First-principles data

formula	space group	method	remark	result	expt.
tetragonal Li3TcO4	I-42m	DFT-r2SCAN	-	Bader charge of O -1.21 e	-
HfIrAs	P63mc	DFT-r2SCAN	-	net moment 0.00 μB per atom	-
monoclinic Co2Fe3VO8	C2/m	r2SCAN+U	-	volume 10.6 Å³ per atom	-
MoReB4	P-6m2	DFT-r2SCAN	-	shear modulus 258 GPa; Young's modulus 612 GPa	-
orthorhombic LaHSe	Pnma	DFT-PBE	-	volume 19.8 Å³ per atom	-
cubic EuB3C3	Pm-3n	DFT-PBE	-	largest atomic moment 6.42 μB; magnetisation 1.30 T; size of the spin polarisation at Fermi level 86 %; lead of parallel spins over the best other order 5 meV per magnetic atom	-
triclinic BaPbBr4	P-1	DFT-HSE06	-	calculated band gap 4.42 eV	-
holmium orthoferrite (HoFeO3)	-	r2SCAN+U	4f levels left out	calculated least direct gap 2.70 eV	band gap = 2.07 eV (orthorhombic GdFeO3-type perovskite, powder, 300 K, UV-Vis-NIR absorption)
rhombohedral NiGaF6	R-3	r2SCAN+U	-	largest atomic moment 2.25 μB; magnetisation 0.00 T; lead of parallel spins over the best other order -4.4 meV per magnetic atom	-
cubic Hg3Cd	Fm-3m	DFT-r2SCAN	-	energy of formation 0.03 eV per atom	-
cubic Ba2NiThO6	Fm-3m	r2SCAN+U	-	density 7.63 g/cm³	-
Tl3CuF6	C2/m	DFT-r2SCAN	-	density 7.67 g/cm³; cohesive energy 3.44 eV/atom	-
tetragonal Mo2IrB2	P4/mbm	DFT-PBE	-	volume 11.4 Å³ per atom	Mo2IrB2 (Pnnm): volume = 11.20 Å³/atom (diffraction)
monoclinic LiAl(CN2)2	C2/m	DFT-r2SCAN	-	energy of formation -0.62 eV per atom	-
In4SnTeBr4	Imm2	HSEsol	-	volume 31.1 Å³ per atom	-
rhombohedral NaGd(CN2)2	R-3m	DFT-r2SCAN	-	largest atomic moment 6.88 μB; magnetisation 0.00 T; lead of parallel spins over the best other order -3 meV per magnetic atom	-
gamma′-Ni3Ga	-	DFT-r2SCAN	-	net moment 0.24 μB per atom	Ni3Ga (Pm-3m): saturation moment per atom = 0.122 μB (doped with 1 at.% Fe; printed per Fe atom, magnetization)
orthorhombic YTl2	Imma	DFT-r2SCAN	-	volume 27.4 Å³ per atom	-
Mn2VO4	C2/c	r2SCAN+U	-	density 4.78 g/cm³; energy above competing phases 5 meV/atom	-
orthorhombic CsAg2I3	Cmcm	r2SCAN+rVV10	-	density 5.17 g/cm³; energy above competing phases -6 meV/atom; cohesive energy 2.70 eV/atom	-
monoclinic Sr(OH)2·2H2O	Cm	DFT-r2SCAN	-	density 2.57 g/cm³; energy above competing phases 39 meV/atom; cohesive energy 3.91 eV/atom	-
MnO2	C2/m	DFT-PBE	-	density 5.08 g/cm³; energy above competing phases 15 meV/atom; cohesive energy 5.05 eV/atom	MnO2 (rutile, P42/mnm): density = 5.026 g/cm³; MnO2 (tetragonal, P42/mnm): cohesive energy = 4.4716 eV per atom (0 K)
hexagonal MoBe4C3	P63/mmc	DFT-r2SCAN	-	volume 7.5 Å³ per atom	-
tetragonal CaSi2	-	DFT-PBE	-	density 2.57 g/cm³; cohesive energy 4.04 eV/atom; states at Fermi level 0.28 per eV per atom	density = 2.58 g/cm³ (α-ThSi2 type, high-pressure high-temperature synthesised form, X-ray diffraction)
hexagonal ZrNi2Al3	P6/mmm	DFT-r2SCAN	-	net moment 0.00 μB per atom	-
monoclinic K2FeH5	Cm	DFT-r2SCAN	-	density 2.11 g/cm³; cohesive energy 2.40 eV/atom	-
orthorhombic Ta4Co2Cu3Al3	Amm2	DFT-PBE	-	volume 14.1 Å³ per atom	-
NbBe2	Fd-3m	DFT-r2SCAN	-	density 5.29 g/cm³; energy above competing phases 20 meV/atom; cohesive energy 4.89 eV/atom; states at Fermi level 0.46 per eV per atom	density = 5.279 g/cm³ (X-ray density)
monoclinic CuCo2FeS4	C2	DFT-r2SCAN	-	density 4.25 g/cm³; energy above competing phases 11 meV/atom; cohesive energy 4.24 eV/atom	-
zircon-type YbVO4	-	DFT-r2SCAN	-	volume 12.9 Å³ per atom	volume = 12.87 Å³/atom (diffraction)
CaNi4Pt4Al4	I4/mmm	DFT-PBE	-	net moment 0.00 μB per atom	-
KFe2N2	I4/mmm	DFT-PBE	-	net moment 0.00 μB per atom	-